Computed values

Within PBEsol, In2PN in P3m1 is found to have an atomic volume of 20.0 A^3/atom.
Within vdW-DF3-opt2, tetragonal LaIr2In2 in I4/mmm is found to have an atomic volume of 22.0 A^3/atom.
Within MACE-MPA-0 (machine-learned potential), tetragonal GdSnN in P4/nmm is found to have an atomic volume of 22.3 A^3/atom.
monoclinic Cu2CdSiSTe3 in Cm was studied in HSE06, where its atomic volume equals 25.8 A^3/atom.
Within r2SCAN, triclinic Ge4RuP4 in P1 (-3% (001) biaxial strain) is found to have an atomic volume of 17.4 A^3/atom.
cubic YZrCu2 in Fm-3m was studied in HISS (remark: doubtful), where its atomic volume equals 19.4 A^3/atom.
Cd5Se3Te2 in R3m (-0.75% uniaxial strain along [0001]) was studied in HSE06, where its atomic volume equals 31.3 A^3/atom.
trigonal InBiCl6 in P312 was studied in SevenNet-0+D3(BJ) (machine-learned potential), where its atomic volume equals 29.3 A^3/atom.
tetragonal TaTe4 in P4/mcc was studied in optPBE-vdW, where its atomic volume equals 30.9 A^3/atom. Measurements on TaTe4 (P4cc) find a volume of 28.89 Å³/atom (diffraction).
cubic ordered Mg0.75Hg0.25Te in P-43m was studied in r2SCAN, where its atomic volume equals 34.2 A^3/atom.
tetragonal TiPdAu in I4mm (-0.5% (110) biaxial strain) was studied in MS0, where its atomic volume equals 15.6 A^3/atom.
tetragonal Mo3Al2Cu3 in P-4m2 was studied in BEEF-vdW, where its atomic volume equals 14.4 A^3/atom.
Ta2AlCo5 in C222 was studied in r2SCAN, where its atomic volume equals 12.6 A^3/atom.
hexagonal ordered Li3As0.5Sb0.5 in P-6m2 was studied in r2SCAN+SOC, where its atomic volume equals 18.0 A^3/atom.
orthorhombic ZnCd4SeTe4 in Imm2 was studied in PBEsol, where its atomic volume equals 31.6 A^3/atom.
rhombohedral HgCd5S4Te2 in R3 was studied in r2SCAN, where its atomic volume equals 28.5 A^3/atom.